Calculated properties

At the DFT (r2SCAN) level, Al2 Nb1 Pt1 (space group P4/mmm) shows a unit cell dimension a of 2.918 Å, a c-axis length of 7.298 Å, a calculated density of 9.141 g/cm3, a mean NN distance of 2.699 Å, a distance from niobium to the closest atom in its first coordination shell of 2.874 Å and a maximum first-shell Nb–neighbour separation r_max of 2.918 Å.
According to DFT-PBEsol, B2 RuAl (space group Pm-3m) has a bulk modulus K of 221 GPa. Experiment gives it a bulk modulus of 208 GPa.
At the PBEsol+DMFT level, Ni2 Si2 Ta1 (space group I4/mmm) shows a maximum PM-phase persistent d-shell moment of 0.035 μB, a largest instantaneous d-shell magnetic moment of 0.944 μB and a quasiparticle mass enhancement of 1.104.
According to AM05, LaPd4Zn (space group Cmmm) (-4.5% biaxial strain in the (100) plane, other dimensions held) has a density of states within about 0.2 eV of the Fermi energy of 0.361 states/eV per atom.
At the SevenNet-l3i5 (machine-learned potential) level, Ga2 S1 Se1 Te1 (space group Cc) shows a lowest optical phonon frequency at Γ (imaginary shown as negative) of 35.36 cm-1.
At the PET-MAD-S 1.6 (machine-learned potential) level, BaScS2F (space group P4/mmm) shows a shear modulus (VRH average) of 48.20 GPa, an E_Hill of 118.5 GPa, a c11 of 150.3 GPa, a c12 of 34.06 GPa, a c13 of 30.86 GPa and a c33 of 165.2 GPa.
According to PET-OMAD-S (machine-learned potential), La3ScS4 (space group Cmmm) (remark: without LO-TO splitting) has a highest Γ-point phonon frequency of 298 cm-1.
At the DFT-PBEsol level, Ge1 Si5 (space group P3m1) ((0001) in-plane biaxial strain of -2.25%) shows a volume per atom of 20 Å3/atom.
According to DFT (r2SCAN), Au1 P3 Si2 (space group Imm2) has a volume per atom of 19 Å3/atom.
At the PET-OMAD-S+D3(BJ) (machine-learned potential) level, N2 Se1 Zr2 (space group P63/mmc) (remark: without LO-TO splitting) shows a highest Γ-point phonon frequency of 626 cm-1.
At the DFT-PBEsol level, Fe2 Os1 P8 Ru1 (space group C2/m) shows a formation energy per atom of -0.7 eV/atom.
At the PBEsol+SOC level, I4 Mg1 V1 (space group R-3m) shows a net magnetization of 0.5 μB per atom.
At the PET-OMat-S (machine-learned potential) level, Au1 Cu1 Hf1 (space group P4/nmm) shows a shear modulus (VRH average) of 35.02 GPa, an E_Hill of 96.96 GPa, a c11 of 158.7 GPa, a c12 of 142.9 GPa, a c13 of 107.2 GPa and a c33 of 231.1 GPa.
At the DFT (r2SCAN) level, Al3 As1 P2 (space group Cm) (remark: doubtful) shows an electron effective mass m* of 0.32 m₀.
According to DFT (r2SCAN), Mg2CdHgSe4 (space group I-4) (remark: without LO-TO splitting) has a highest Γ-point phonon frequency of 290 cm-1.
According to DFT-PBEsol, Ca2 Pd1 (space group I4/mmm) has a lowest optical phonon frequency at Γ (imaginary shown as negative) of 100.7 cm-1, a ρ_ph(300 K) in the ab plane of 11.57 μΩ·cm, a phonon contribution to the c-axis resistivity at 300 K of 8.178 μΩ·cm, an electron-phonon interaction constant lambda of 0.138 and an electronic mean free path at T = 300 K of 20.13 nm.
At the DFT (r2SCAN) level, Ba2 Cu1 F1 O2 (space group R-3m) shows a formation energy per atom of -2.6 eV/atom.
At the DFT (LDA) level, S1 Te1 W1 (space group P-3m1) shows a volume per atom of 20 Å3/atom.
At the DFT-PBEsol level, W2GaC (space group P63/mmc) (at 6 GPa) shows a density of states within about 0.2 eV of the Fermi energy of 0.515 states/eV per atom.
At the PET-OMat-S (machine-learned potential) level, Ge1 Mg1 S2 (space group R-3m) shows a formation energy per atom of -0.8 eV/atom.
According to DFT-PBEsol, 3C-SiC (space group F-43m) (+1.5% biaxial strain in the (110) plane) has a volume per atom of 11 Å3/atom. In the lab, unstrained SiC (F-43m) shows a volume of 10.35 Å³/atom (diffraction).
At the PBE0-1/3 level, C3 Sn2 Zr1 (space group Imm2) shows a lowest optical phonon frequency at Γ (imaginary shown as negative) of 130.1 cm-1.
According to hybrid DFT (HSE06), Al2 Cs2 P2 S1 (space group C2/m) has a calculated lowest direct bandgap of 2.830 eV.
According to SevenNet-l3i5 (machine-learned potential), La1 Ni2 Sb2 Sr1 (space group P-3m1) has a shear modulus (VRH average) of 28.05 GPa, an E_Hill of 73.94 GPa, a c11 of 120.8 GPa, a c12 of 72.35 GPa, a c13 of 41.66 GPa and a c33 of 82.25 GPa.